| crystal | symmetry | system | method | remark | result | measured |
|---|---|---|---|---|---|---|
| monoclinic In6N5P | Cm | - | GGA-PBE | - | cell length a 13.58 Å; unit-cell parameter b 3.654 Å; c 8.751 Å | - |
| CaIn2P2 | P63/mmc | (11-20) surface, 6.0 Å film | PW91 | - | calculated energy band gap 0.00 eV | - |
| rhombohedral AuPd | R-3m | (11-20) surface, 9.8 Å film | GGA-PBE | doubtful: it includes the strain energy of another functional's geometry | surface energy γ 1.22 J m⁻² | - |
| rhombohedral C (carbon) | R-3 | (10-11) surface, 10.3 Å film, hydrogen-capped | HSE06@PBE | - | EA 0.79 eV | - |
| orthorhombic Pb2Cs2Cl3Br3 | Amm2 | - | GGA-PBE | - | formation enthalpy -1.50 eV/atom | - |
| tetragonal ThOSe (thorium oxide selenide) | P4/nmm | As substitutional on Se, 1 in 8 | r2SCAN+rVV10 | - | substitution energy E_sub 2.67 eV | - |
| hexagonal MoWS2Se2 | P-6m2 | Ga substitutional on W, 1 in 4 | GGA-PBE | doubtful: it includes the strain energy of another functional's geometry | substitution energy E_sub 3.77 eV | - |
| MgZnTe2 | P-4m2 | - | HSE06+D3(BJ) | - | calculated maximum gap around the Fermi energy 2.491 eV; calculated E_LUMO − E_HOMO 2.491 eV | - |
| orthorhombic ordered Ta0.5Nb0.5P | Imm2 | - | PET-OMat-S+D3(BJ) (machine-learned potential) | - | arithmetic mean of the Voigt and Reuss shear moduli 119.1 GPa; VRH Young's modulus 299.7 GPa; isotropic Poisson ratio (VRH) 0.258 | - |
| hexagonal close-packed metallic silver | - | (0001) surface, 4.7 Å film | DFT-LDA | - | vacuum work function 4.98 eV | Ag (phase not stated): work function 4.26 eV (relatively uncertain value, photoemission) |
| Ta5NbC3N3 | Amm2 | (010) surface, 13.6 Å film | GGA-PBEsol | - | vacuum work function 4.54 eV | - |
| W3MoS7Se | P3m1 | neutral Se vacancy, 48-atom cell | PBE+D3(BJ) | - | calculated maximum gap around the Fermi energy 0.500 eV; calculated E_LUMO − E_HOMO 0.500 eV | - |
| monoclinic Fe5Mn | C2/m | (100) surface, 13.6 Å film | GGA-PBEsol | - | mean nearest-neighbour distance 2.365 Å; slab thickness d between the centres of the outermost atoms 12.30 Å; shortest interatomic distance 2.291 Å | - |
| orthorhombic BAlAsSb | Pmm2 | neutral B vacancy, 32-atom cell, from the pure elements | GGA-PBEsol | - | defect formation enthalpy ΔHf -0.70 eV | - |
| RuNiAl2 | - | (110) film, about 10 Å thick, with Cu for the outermost Al | GGA-PBE | - | magnetic moment 0.00 μB/atom | - |
| orthorhombic NbZrTi2Ge2Si6 | C222 | - | r2SCAN+D3(BJ)-ATM | - | formation enthalpy -0.51 eV/atom | - |
| trigonal Al2Ga3InN6 | P3m1 | neutral N vacancy (site 1 of 6), 36-atom cell, from the pure elements | PBE+D3(BJ) | doubtful: it includes the strain energy of another functional's geometry | defect formation enthalpy ΔHf 3.98 eV | - |
| Ru | - | (111) film, about 11 Å thick | GGA-PBEsol | - | cell length a 2.665 Å; mean nearest-neighbour distance 2.600 Å; vertical distance between the top and bottom atoms 8.544 Å | - |
| monoclinic TiHfZr2Ge4Si4 | C2 | - | DFT-LDA | doubtful: it includes the strain energy of another functional's geometry | enthalpy of mixing ΔH_mix from the C2 end members ZrTiGe2Si2 and ZrHfGe2Si2 0.169 meV atom⁻¹ | - |
| trigonal ZrHf2S5Se | P3m1 | vanadium substitutional on Hf (next to 3 S and 3 Se), 12.5% V | r2SCAN+D3(BJ) | - | net spin magnetic moment per cell 1 μ_B; maximum site-projected spin moment 1.463 μ_B | - |
| zinc-blende carborundum | - | neutral C self-interstitial, 54-atom cell | PBE+D3 | - | maximum site-projected spin moment 0.000 μ_B | - |
| trigonal SnSSe | P3m1 | As substitutional on S (site 2 of 2), 1 in 8 | PBE+D3(BJ) | doubtful | net spin magnetic moment per cell 0.086 μ_B; maximum site-projected spin moment 0.012 μ_B | - |
| w-aluminium nitride | - | (10-10) surface, 8.1 Å film | GGA-PBEsol | - | surface energy γ 2.29 J m⁻² | - |
| rhombohedral boron nitride | - | - | vdW-DF-C09 | - | mean atomic volume 8.4 Å^3/atom | BN (F-43m): volume 5.91 Å³/atom (diffraction) |
| monoclinic Pd2PtTiSi4 | Pm | neutral Si-on-Pt antisite, 32-atom cell | GGA-PBE | - | mean density of states in a window of roughly ±0.4 eV centred on EF 0.411 states/eV per atom | - |
| orthorhombic ordered Ga0.5Al0.5N | Pmn21 | - | GGA-PBE | - | calculated minimum direct band gap 2.950 eV | - |
| trigonal Cd2MgCl6 | P-31m | two-dimensional crystal, 1 layer | revPBE+D3(BJ) | - | IP 8.01 eV | - |
| Zn3SeTe2 | Imm2 | (100) surface, 4.2 Å film | GGA-PBEsol | - | mean nearest-neighbour distance 2.442 Å; slab thickness d between the centres of the outermost atoms 2.725 Å; shortest interatomic distance 2.369 Å | - |
| SnS2 (stannic sulfide) | - | two-dimensional crystal | HSE | - | calculated energy band gap 2.46 eV | - |
| monoclinic SnCSi2O8 | C2 | - | DFT-LDA | - | calculated energy band gap 2.79 eV | - |
| α-cristobalite SiO2 | P41212 | (100) surface, 5.1 Å film | HSE | - | calculated energy band gap 7.42 eV | bulk SiO2 (phase not stated): band gap 9.0 eV (indirect) |
| Bi2Sb2SeTe5 | - | two-dimensional crystal | HSE | - | calculated maximum gap around the Fermi energy 1.056 eV; calculated E_LUMO − E_HOMO 1.056 eV | - |